Calculated properties

Crystal; Space group; Case; observed; Functional; Remark; Result
ZrAl; R-3m; -; ZrAl (Cmcm): density = 5.02 g/cm³ (X-ray density, Guinier X-ray diffraction); PBE; -; "calculated density 4.867 g/cc; average nearest-neighbor distance ⟨dNN⟩ 3.023 Å; a-axis length 3.088 Å; lattice constant c 14.65 Å; average Zr-site bond length (12 nearest neighbors) 3.056 Å"
SrNi₂As₂; P4/nmm; -; -; PBEsol; -; formation energy per atom -0.7 eV atom⁻¹
NbCrN₂; P3m1; -; -; PBE; -; "ρ × λ (directional average) 12.53 10⁻¹⁶ Ω m²; ρ0λ within the basal plane 13.57 10⁻¹⁶ Ω m²; c-axis resistivity–mean free path product 10.86 10⁻¹⁶ Ω m²"
PtPd2NiSi4; Pm; -; -; PBEsol; -; "a-axis length 5.439 Å; unit cell dimension b 3.466 Å; lattice constant c 5.935 Å; calculated density 8.591 g/cc; average nearest-neighbor distance ⟨dNN⟩ 2.374 Å; cell angle beta (conventional cell) 90.16 degrees"
B1 barium monosulfide; -; +1.5% (001) biaxial strain; unstrained BaS (Fm-3m): highest zone-centre phonon = 150 cm⁻¹ (infrared reflection TO mode); PBE; without LO-TO splitting; highest phonon wavenumber at q = 0 (without LO–TO splitting) 147 cm^-1
NiAgCuAl; F-43m; -; -; WC; doubtful: it includes the strain energy of another functional's geometry; formation energy per atom -0.1 eV atom⁻¹
CuAlTe₂ (copper aluminium ditelluride); P3m1; under biaxial strain of +1% in the (0001) plane, other dimensions fixed; -; LDA; -; "strain energy Es 2.123 meV per atom; mean in-plane normal stress in the tension-positive convention 1.348 GPa"
BSbO4; P6422; -; -; MACE-MPA-0 (machine-learned potential); -; wavenumber of the lowest-lying optical phonon at the Brillouin zone centre (negative if imaginary) -145.6 cm^-1